Calculated properties

According to HSE, Ti$_{2}$N$_{2}$IBr (Pmm2) has a calculated min. direct gap of 0.50 eV. According to HSE, K$_{3}$SbS$_{4}$ (I$\bar{4}$3m) has a calculated min. direct gap of 3.44 eV. At the r²SCAN+rVV10 level, NaTlHg$_{2}$F$_{6}$ (sodium thallium mercury fluoride) (Pmc2$_{1}$) shows a calculated min. direct gap of 2.27 eV. According to HSE, NaPS$_{3}$ (Cc) has a calculated min. direct gap of 3.81 eV, a mass per unit volume of 1.98 g/cm^3 and a decomposition energy (negative if stable) of 12 meV/atom. According to HSE, Tl4OBr2 (C2/m) has a calculated min. direct gap of 1.03 eV. At the HSE level, GaThTaO$_{6}$ (gallium thorium tantalum oxide) (Cm) shows a calculated min. direct gap of 5.58 eV. According to HSE, K9(CN2)4(N3) (P1) has a calculated min. direct gap of 4.19 eV. According to HSE, LaAuO$_{2}$ (lanthanum gold oxide) (R$\bar{3}$m) has a calculated min. direct gap of 3.82 eV. According to HSE, B$_{2}$AsN (I$\bar{4}$2d) has a calculated min. direct gap of 3.03 eV. At the HSE level, ordered Cd$_{0.25}$Zn$_{0.75}$Te (P$\bar{4}$3m) shows a calculated min. direct gap of 1.91 eV, a mass per unit volume of 5.57 g/cm^3 and a decomposition energy (negative if stable) of 10 meV/atom. According to r²SCANh, Ba$_{2}$HfS$_{4}$ (barium hafnium sulfide) (I4/mmm) has a calculated min. direct gap of 1.87 eV, a mass per unit volume of 5.00 g/cm^3 and a decomposition energy (negative if stable) of -2 meV/atom. According to r²SCAN, LiFeSe2 (I-42d) has a calculated min. direct gap of 1.35 eV. According to HSEsol, KBa$_{3}$Sn$_{3}$Cl$_{13}$ (potassium barium tin chloride) (P3) has a calculated min. direct gap of 4.53 eV, a calculated electronic band gap E$_{g}$ with SOC included of 4.37 eV, a mass per unit volume of 3.29 g/cm^3 and a decomposition energy (negative if stable) of 54 meV/atom. According to r²SCAN+rVV10, CuFe$_{2}$O$_{4}$Tl (Fmm2) has a calculated min. direct gap of 1.80 eV. According to HSE, AgGaO2 (Pna21) has a calculated min. direct gap of 1.94 eV. Experimentally, AgGaO2 (Pna21) has a band gap of 2.18 eV (β, cristobalite structure). According to HSE, Li$_{2}$GeTeO$_{6}$ (R3) has a calculated min. direct gap of 5.47 eV. In the lab, it shows a band gap of 4.65 eV (powder, diffuse reflectance). According to HSE, AgYS$_{2}$ (silver yttrium sulfide) (Fd$\bar{3}$m) has a calculated min. direct gap of 3.32 eV. At the r²SCAN level, LiOsO$_{3}$ (lithium osmium oxide) (P6$_{3}$) shows a calculated min. direct gap of 0.89 eV. At the HSE level, Mo$_{3}$Se$_{2}$I$_{2}$ (R3) shows a calculated min. direct gap of 2.06 eV. At the GGA-PBE level, Li$_{4}$BO$_{2}$I$_{3}$ (C2) shows a calculated min. direct gap of 4.21 eV. At the HSEsol level, K$_{2}$CuP (potassium copper phosphide) (Cmcm) shows a calculated min. direct gap of 1.95 eV, a mass per unit volume of 2.81 g/cm^3 and a decomposition energy (negative if stable) of -27 meV/atom. At the HSE level, Ag$_{2}$PdBr$_{4}$ (silver palladium bromide) (C2/m) shows a calculated min. direct gap of 1.79 eV. According to r²SCANh, MgBeH$_{4}$ (magnesium beryllium hydride) (C222$_{1}$) has a calculated min. direct gap of 6.25 eV and a mass per unit volume of 1.00 g/cm^3. According to HSE, Tl$_{5}$Nb$_{2}$S$_{4}$Br$_{9}$ (Immm) has a calculated min. direct gap of 2.61 eV.